Simulation summary

pyroxene-type BiGaO3 (pH: 7) was studied in a Pourbaix diagram (r2SCAN, with tabulated energies of ions and oxides), where its driving force to decompose in water at pH 7 and 1.23 V equals 0.02 eV per atom, its share of its atoms other than O and H that dissolve or leave as gas at pH 7 and 1.23 V equals 0.00 % and its volume of the solids with oxygen that it turns into at pH 7 and 1.23 V, over its own equals 1.0.

Cu3SbSe4 (space group No. 121) was studied in r2SCAN, where its formation energy equals -0.23 eV per atom. Experiment gives it a formation enthalpy of -178.6 kJ/mol, or -0.2314 eV/atom (powder, 298 K, EMF).

the (012) FeCo3B4 surface (space group No. 6) was studied in r2SCAN, where its adsorption energy of whole H2O in r2SCAN equals -0.65 eV.

Within r2SCAN, PtSi2 (space group No. 58) is found to have a mean energy of a set of vacancies of 1.87 eV.

Pt3Bi4S2 (space group No. 157) was studied in r2SCAN+rVV10, where its calculated band gap equals 0.00 eV.

Within r2SCAN, the (01-12) tricalcium diarsenide surface (space group No. 167) is found to have an ionization energy of 4.08 eV.

Within r2SCAN+rVV10, TcZn15Sn16Sb16P16 (space group No. 1) is found to have a largest atomic moment of 0.33 μB, a magnetisation of 0.00 T and a lead of parallel spins over the best other order of -3 meV per magnetic atom.

Within the study of adsorption in HSE06 (starting from r2SCAN's structures), the (011) Ti4V3Mn5 surface (space group No. 38) (remark: on one of two sides that nearly tie) is found to have an adsorption energy of H by HSE06 of -1.00 eV, an adsorption energy of OH by HSE06 of -1.997 eV and an adsorption energy of H less that of OH by HSE06 of 1.00 eV.